{"compound": "Mn2Al3Si3O11(OH)3", "space_group": "P21/m", "method": "LAK", "spin magnetic moment of Mn [μB]": 4.29}
{"compound": "NbI5", "space_group": "No. 2", "experimental value": "volume = 37.95 Å³/atom (diffraction)", "method": "LDA", "average volume per atom [Å³/atom]": 34.7}
{"compound": "montebrasite (LiAl(PO4)(OH))", "method": "LDA", "static dielectric constant κ": 7.1}
{"compound": "LuNi", "space_group": "No. 62", "method": "PET-OMATPES (a learned potential that was trained on r2SCAN), at its own relaxed structure and not DFT's", "average volume per atom [Å³/atom]": 18.3}
{"compound": "Ba3InS4Cl", "space_group": "I4/mcm", "experimental value": "volume = 27.93 Å³/atom (296 K, diffraction)", "method": "rVV10", "average volume per atom [Å³/atom]": 28.6}
{"compound": "BaMn2P2", "space_group": "I4/mmm", "experimental value": "volume = 21.29 Å³/atom (diffraction)", "method": "RPBE", "average volume per atom [Å³/atom]": 21.1}
{"compound": "hcp Dy", "space_group": "P63/mmc", "experimental value": "C33 = 78.6 GPa (295 K, measured values compiled by Hearmon), C44 = 24.3 GPa (single crystal), C66 = 26.4 GPa (hexagonal, single crystal, 4.2 K)", "method": "BEEF-vdW", "stiffness matrix element C33 [GPa]": 86.7, "stiffness matrix element C44 [GPa]": 25.3, "stiffness matrix element C66 [GPa]": 25.2}
{"compound": "hcp Tl", "experimental value": "longitudinal speed of sound = 1630 m/s (293 K), transverse speed of sound = 480 m/s, Debye temperature = 96 K (298 K, calorimetric, room temperature fit)", "method": "PBE", "longitudinal sound velocity [km s⁻¹]": 1.80, "vT [km s⁻¹]": 0.755, "Debye temperature TD [K]": 79.0}
{"compound": "Tl2S", "space_group": "R3", "system": "on the r2SCAN+rVV10 structure", "experimental value": "band gap = 1.12 eV (anti-CdI2-type superstructure, optical absorption)", "method": "an optimally tuned hybrid with spin-orbit coupling", "calculated band gap [eV]": 1.22}
{"compound": "Cs2CO3", "space_group": "No. 14", "experimental value": "volume = 21.21 Å³/atom (diffraction)", "method": "SCAN", "average volume per atom [Å³/atom]": 20.9}
{"compound": "CdIn2S4", "space_group": "No. 227", "experimental value": "electronic permittivity = 6.5", "method": "revPBE", "high-frequency relative permittivity": 7.22}
{"compound": "Hf2SnC MAX phase", "space_group": "No. 194", "method": "r2SCAN+D4", "average volume per atom [Å³/atom]": 17.2}
{"compound": "antiferroelectric KCN", "method": "LAK", "average volume per atom [Å³/atom]": 21.7}
{"compound": "CsB3O5", "space_group": "P212121", "experimental value": "volume = 13.49 Å³/atom (diffraction)", "method": "RPBE", "average volume per atom [Å³/atom]": 15.6}
{"compound": "cubic BAs", "space_group": "F-43m", "experimental value": "zone-centre TO phonon = 695 cm⁻¹ (zinc blende, Raman scattering)", "method": "PBE+D3", "TO phonon frequency at Γ [cm^-1]": 698}
{"compound": "SrBi2Nb2O9", "space_group": "No. 36", "experimental value": "band gap = 3.43 eV (powder, UV-visible absorption edge)", "method": "rVV10", "calculated Eg^dir [eV]": 2.43}